At the PBEsol level, hexagonal ordered W₀.₅Mo₀.₅N (P6₃/mmc) ((0001)-plane biaxial strain: +0.75%) shows a density of states within about 0.2 eV of the Fermi level of 0.367 states/eV per atom.
According to PBEsol, Co2Cu (I4/mcm) has a density of states within about 0.2 eV of the Fermi level of 1.148 states/eV per atom, a spin polarisation near the Fermi level of -70.92 % and a largest spin moment on one atom of 1.730 μB.
According to rev-vdW-DF2, SbB2N3 (Fmm2) (remark: doubtful) has a density of states within about 0.2 eV of the Fermi level of 0.058 states/eV per atom.
At the PBE level, hexagonal lanthanum ruthenium silicide (LaRu₃Si₂) (P6/mmm) ((0001)-plane biaxial strain: +2.4%) shows a density of states within about 0.2 eV of the Fermi level of 0.747 states/eV per atom.
At the PBEsol level, rhombohedral HfSi₄CGe₄ (R3m) (under an applied pressure of 2.5 GPa) shows a density of states within about 0.2 eV of the Fermi level of 0.414 states/eV per atom.
At the LAK level, tetragonal ordered Ta₂.₅Nb₀.₅Sb (P4̄m2) ((001)-plane biaxial strain: -1%) shows a density of states within about 0.2 eV of the Fermi level of 0.326 states/eV per atom, an energy relative to the unstrained cell of 5.265 meV/atom and a mean in-plane stress, positive in tension of -4.424 GPa.
At the PBEsol level, orthorhombic titanium manganese indium antimonide (Ti₃Mn₃InSb) (Amm2) ((001)-plane biaxial strain: +2.4%) (remark: doubtful) shows a density of states within about 0.2 eV of the Fermi level of 0.852 states/eV per atom, a spin polarisation near the Fermi level of -11.92 %, a largest spin moment on one atom of 2.577 μB, an energy relative to the unstrained cell of 10.66 meV/atom and a mean in-plane stress, positive in tension of 4.708 GPa.
According to rev-vdW-DF2, cubic TaC has a density of states within about 0.2 eV of the Fermi level of 0.319 states/eV per atom and a mean Fermi velocity of 9.461 10⁵ m/s.
According to r2SCAN, trigonal Pb₃C₂Ge (P3m1) has a density of states within about 0.2 eV of the Fermi level of 0.227 states/eV per atom.
At the PBEsol level, FeNi2RuSi4 (Pm) (at 6 GPa) shows a density of states within about 0.2 eV of the Fermi level of 0.390 states/eV per atom.
At the r2SCAN level, trigonal niobium molybdenum nitride (NbMoN₂) (P3̄m1) ([0001] axis strained uniaxially by -4.5%) shows a density of states within about 0.2 eV of the Fermi level of 0.387 states/eV per atom, a mean Fermi velocity of 6.007 10⁵ m/s, an energy relative to the unstrained cell of 48.42 meV/atom and a uniaxial stress, positive in tension of -32.79 GPa.
At the r²SCAN+rVV10 level, rhombohedral palladium platinum sulfide (PdPtS₂) (R3m) shows a density of states within about 0.2 eV of the Fermi level of 0.507 states/eV per atom and a mean Fermi velocity of 6.042 10⁵ m/s.
At the revPBE level, rhombohedral TaGe₂Sb (R3m) shows a density of states within about 0.2 eV of the Fermi level of 0.572 states/eV per atom and a mean Fermi velocity of 3.598 10⁵ m/s.
Experiment gives Ir (Fm-3m) a shear modulus of 210 GPa (fcc, 293 K), a Young's modulus of 517 GPa, a C11 of 600 GPa (fcc, 298 K, adiabatic), a C12 of 252 GPa (0 K) and a C44 of 270 GPa (0 K). According to LDA, Ir has a density of states within about 0.2 eV of the Fermi level of 0.881 states/eV per atom, a shear modulus (Hill average) of 252.5 GPa, a Young's modulus (Hill average) of 626.7 GPa, an elastic constant C11 of 672.4 GPa, an elastic constant C12 of 269.1 GPa and an elastic constant C44 of 293.4 GPa.
At the PBE level, Cu3Au-type Ni₃Pt shows a density of states within about 0.2 eV of the Fermi level of 1.575 states/eV per atom, a mean Fermi velocity of 2.607 10⁵ m/s, a spin polarisation near the Fermi level of -62.73 % and a largest spin moment on one atom of 0.717 μB.
According to PBE, orthorhombic tungsten titanium oxide (WTiO₄) (Cmmm) has a density of states within about 0.2 eV of the Fermi level of 0.593 states/eV per atom.
At the vdW-DF-cx level, orthorhombic W-Co-Cu-Al compound W₂Co₂CuAl₃ (Pmmm) ((100)-plane biaxial strain: -1.5%) shows a density of states within about 0.2 eV of the Fermi level of 0.743 states/eV per atom.
At the vdW-DF-C09 level, hexagonal Cr-Pt compound Cr₃Pt (P6₃/mmc) shows a density of states within about 0.2 eV of the Fermi level of 1.056 states/eV per atom.
According to LAK, trigonal Ir-Co-Ni compound IrCo₂Ni (P3m1) has a density of states within about 0.2 eV of the Fermi level of 0.769 states/eV per atom, a spin polarisation near the Fermi level of -62.00 % and a largest spin moment on one atom of 2.079 μB.
According to LDA, trigonal HgGe₂SnTe₅ (P3m1) has a density of states within about 0.2 eV of the Fermi level of 0.577 states/eV per atom.
At the PBE level, tetragonal titanium zinc germanide (TiZn₂Ge) (P4/mmm) shows a density of states within about 0.2 eV of the Fermi level of 0.367 states/eV per atom and a mean Fermi velocity of 5.748 10⁵ m/s.
According to PBE, Nb ((001)-plane biaxial strain: +2%) has a density of states within about 0.2 eV of the Fermi level of 1.578 states/eV per atom, a mean Fermi velocity of 5.267 10⁵ m/s and a mean in-plane stress, positive in tension of 3.890 GPa.
According to LDA, rhombohedral manganese aluminum boride (MnAl₂B₆) (R3̄m) has a density of states within about 0.2 eV of the Fermi level of 0.369 states/eV per atom, a spin polarisation near the Fermi level of 74.04 % and a largest spin moment on one atom of 0.859 μB.
According to r²SCAN+rVV10, tetragonal silver oxide (AgO) (P4₂/mmc) has a density of states within about 0.2 eV of the Fermi level of 0.415 states/eV per atom and a mean Fermi velocity of 3.773 10⁵ m/s.
According to rSCAN, trigonal Co-Ni-Cu compound Co₃Ni₂Cu (P3̄m1) has a density of states within about 0.2 eV of the Fermi level of 0.875 states/eV per atom, a spin polarisation near the Fermi level of -67.72 % and a largest spin moment on one atom of 1.975 μB.
At the LDA level, tetragonal Cr-Tl compound Cr₂Tl (I4/mmm) ([001] axis strained uniaxially by +1%) shows a density of states within about 0.2 eV of the Fermi level of 0.916 states/eV per atom and a mean Fermi velocity of 3.077 10⁵ m/s.
According to PBEsol, orthorhombic ordered PtSn₀.₅Si₀.₅ (Pmn2₁) ((001)-plane biaxial strain: +2%) has a density of states within about 0.2 eV of the Fermi level of 0.300 states/eV per atom and a mean in-plane stress, positive in tension of 3.673 GPa.
At the AM05 level, VSe2 (Imma) shows a density of states within about 0.2 eV of the Fermi level of 0.385 states/eV per atom, a spin polarisation near the Fermi level of 96.47 % and a largest spin moment on one atom of 1.184 μB.
According to PBE, V2H (C222) (-2.4% biaxial strain in the (100) plane, other dimensions held) has a density of states within about 0.2 eV of the Fermi level of 0.644 states/eV per atom, a mean Fermi velocity of 3.418 10⁵ m/s, an energy relative to the unstrained cell of 17.45 meV/atom and a mean in-plane stress, positive in tension of -12.34 GPa.
At the LDA level, trigonal Ag-Cu-Au compound AgCu₂Au (P3m1) ((101̄0)-plane biaxial strain: -2.4%) shows a density of states within about 0.2 eV of the Fermi level of 0.279 states/eV per atom and a mean Fermi velocity of 11.66 10⁵ m/s.
At the PBEsol level, cubic Ta-W-Co compound TaWCo₄ (F4̄3m) shows a density of states within about 0.2 eV of the Fermi level of 1.607 states/eV per atom, a spin polarisation near the Fermi level of -9.60 % and a largest spin moment on one atom of 0.176 μB.
At the LDA level, rhombohedral Fe-Co compound Fe₃Co₄ (R3̄m) ([112̄0] axis strained uniaxially by +0.8%) shows a density of states within about 0.2 eV of the Fermi level of 1.579 states/eV per atom, an energy relative to the unstrained cell of 1.025 meV/atom and a uniaxial stress, positive in tension of 4.197 GPa.